DFT results

| Compound | Symmetry | System | Theory | Remark | Result | observed |
|---|---|---|---|---|---|---|
| AuIn2 | - | (110) surface slab, approximately 9 Å thick, with Cd on the outermost Au sites | DFT-PBEsol | - | mean distance to the closest neighbouring atom 2.867 Å; separation of the outermost nuclei along the surface normal 7.476 Å; distance from a substituent to the closest unsubstituted atom of the slab 2.913 Å | - |
| monoclinic MgCd2ZnHg2O6 | No. 8 | - | DFT-PBEsol | - | density 7.480 g/cm3; mean distance to the closest neighbouring atom 2.063 Å; lattice constant a 13.08 Å; length of lattice vector b 3.445 Å; lattice parameter c 8.269 Å; conventional unit cell angle β 104.7 ° | - |
| rhombohedral ordered Sc0.5Al0.5N | No. 166 | (11-20) surface plane, 6.1 Å thick | SCAN | doubtful: it includes the strain energy of another functional's geometry | surface energy per unit area 2.63 J/m² | - |
| rhombohedral CrFeO3 | No. 155 | - | DFT-PBEsol | - | maximum spin magnetic moment on a single atom 3.351 μB | - |
| rhombohedral ordered InGa0.5Al0.5O3 | No. 146 | Zn_{Al}, on 1 of 4 sublattice sites | DFT-PBE | - | lattice constant a 5.292 Å; lattice parameter c 13.95 Å; average nearest-neighbor distance at the 6-coordinate dopant site 2.123 Å; atomic volume change ΔΩ/Ω0 2.133 % | - |
| Bi2In2As3Br3 | - | two-dimensional structure | rVV10 | doubtful | ionisation energy 5.65 eV | - |
| trigonal SnSi3CGe3 | No. 156 | - | DFT (r2SCAN) | - | density of states N(E) averaged over approximately EF ± 0.4 eV 0.049 states/eV per atom | - |
| tetragonal CoAu | No. 123 | (110) surface plane, 3.9 Å thick | DFT-PBE | - | density of states N(E) averaged over approximately EF ± 0.2 eV 1.072 states/eV per atom; spin polarisation in the vicinity of the Fermi level -72.95 %; maximum spin magnetic moment on a single atom 1.964 μB | - |
| rhombohedral CdPSe3 | No. 148 | - | rev-vdW-DF2 | - | hole effective mass (harmonic mean over directions) 0.939 m0 | - |
| monoclinic InAsS4 | No. 10 | two-dimensional structure, 2-layer-thick film | PBE+D3(BJ) | - | mean distance to the closest neighbouring atom 2.450 Å; separation of the outermost nuclei along the surface normal 8.463 Å; average interlayer distance d 5.544 Å | - |
| Cd3SSeTe | P3m1 | neutral Se interstitial, 24-atom cell, from the pure elements | DFT (r2SCAN) | doubtful: it includes the strain energy of another functional's geometry | formation enthalpy 1.12 eV | - |
| orthorhombic Si3CGe2 | No. 44 | (100) surface plane, 3.6 Å thick | DFT-PBE | - | ionisation energy 4.98 eV | - |
| monoclinic ordered GeS0.5Se0.5 | No. 11 | two-dimensional structure, 4-layer-thick film | HSE06@PBE | - | calculated direct band gap 1.703 eV | bulk GeS0.5Se0.5 (alloy, Pnma): smallest direct gap = 1.38 eV (polarised absorption and photoreflectance) |
| orthorhombic Si3GeSn2 | No. 44 | (100) surface plane, hydrogen-terminated film, 6.2 Å thick | DFT-PBEsol | - | ionisation energy 4.60 eV | - |
| monoclinic Co2CuAl | No. 15 | - | MACE-MPA-0 (machine-learned potential) | - | arithmetic mean of the Voigt and Reuss shear moduli 58.77 GPa; modulus of elasticity (Hill average) 156.8 GPa; isotropic Poisson ratio (VRH) 0.334; polycrystalline longitudinal elastic wave velocity vl 5.631 km/s; transverse elastic wave velocity in the polycrystal 2.813 km/s; Debye temperature from elastic constants 414.5 K | - |
| monoclinic ordered In0.375Ga0.125Al0.5 | No. 6 | - | DFT (LDA) | doubtful: it includes the strain energy of another functional's geometry | formation energy from the elements 0.12 eV per atom | - |
| Zr3Ru3VSi2 | P-62m | (10-10) surface, 5.7 Å film | DFT (r2SCAN) | - | density of states N(E) averaged over approximately EF ± 0.2 eV 0.964 states/eV per atom | - |
| orthorhombic GePb2SiC3Sn | No. 25 | - | MACE-MPA-0 (machine-learned potential) | - | bulk modulus K 87 GPa | - |
| LiSbS2 | C2/c | (001) surface, 8.2 Å film | PBE+D3(BJ) | doubtful: it includes the strain energy of another functional's geometry | surface energy per unit area 0.62 J/m² | - |
| rhombohedral CuZnSe2 | No. 160 | Ga_{Cu}, on 1 of 7 sublattice sites | WC | doubtful: it includes the strain energy of another functional's geometry | substitution energy -2.03 eV | - |
| cubic K2PtBr6 | - | (111) surface plane, 11.5 Å thick | HSE06@PBE | - | EA 4.71 eV | - |
| orthorhombic ordered LiTa0.5Nb0.5O3 | No. 38 | - | MACE-MPA-0 (machine-learned potential) | - | volume 14.7 Å3/atom | - |
| trigonal TiSiC2 | No. 156 | (11-20) surface plane, 4.9 Å thick | DFT-PBE | - | EA 3.79 eV | - |
| trigonal TaW2 | No. 164 | (10-10) surface plane, 15.8 Å thick | DFT-PBEsol | doubtful: it includes the strain energy of another functional's geometry | surface energy per unit area 3.67 J/m² | - |